- Sc2BBr2 [R-3m]: rev-vdW-DF2 barrier to sliding 0.94 meV/Å², barrier to sliding, at the harder gap if there are two 0.94 meV/Å²
- KNi2Ge2 [I4/mmm]: r2SCAN+rVV10 density 5.11 g/cm³, cohesive energy 3.93 eV/atom, states at Fermi level 0.533 per eV per atom
- K2NaTlV2O6F2 [P-3m1]: r2SCAN magnetic moment 0.00 μB per atom
- ordered Rb0.25K0.75O [C2]: HSE06 calculated least direct gap 4.19 eV
- InTiSBr5 [Pc]: r2SCAN+rVV10 density 4.35 g/cm³, energy above competing phases 30 meV/atom, cohesive energy 3.43 eV/atom
- YCuS2 [Pnma], (011) surface: r2SCAN+rVV10 (remark: perhaps lowered by a distortion) surface energy 0.73 J/m²
- ErNi2B2 [C2/c]: r2SCAN volume 11.8 Å³ per atom
- +2% strained Ir/Rh/Pt(111): RPBE d-band centre -1.89 eV, lowest exchange energy with the second layer -0.10 eV, height of OH above the scaling line 0.18 eV
- AcBO3 [P21/m]: r2SCAN+rVV10 formation energy -3.39 eV per atom
- α-TiNI: r2SCAN+D4 volume 21.1 Å³ per atom; vs experiment: volume 20.68 Å³/atom (diffraction)
- ScPS4 [P-1], (01-1) surface: r2SCAN+rVV10 surface energy 0.21 J/m²
- YHf2W3Re3 [P-3m1]: r2SCAN calculated band gap 0.00 eV
- boron-doped silicon with a dopant concentration of 10^19.1 cm⁻³, grown at 1150 °C under a hydrogen partial pressure of 10^−2.5 bar and subsequently annealed at 400 °C: HSE (25% exact exchange in Si, 33% in Ge) defect energies with mass action log10 of the holes per cm³ 19.10, log10 of the solubility per cm³ 19.59, supersaturation -0.207 eV
- Cu3VO4 [I-42m]: r2SCAN electronic permittivity by r2SCAN 10.19
- system (HF)2(HBr)(CH3OH)(CH3SH): counterpoise-corrected MP2/CBS with CCSD(T) correction for pairs share of the interaction beyond pairs 32.8 %, hold on the loosest molecule 26.8 kJ/mol
- HoNi2Si2 [I4/mmm]: r2SCAN formation energy -0.88 eV per atom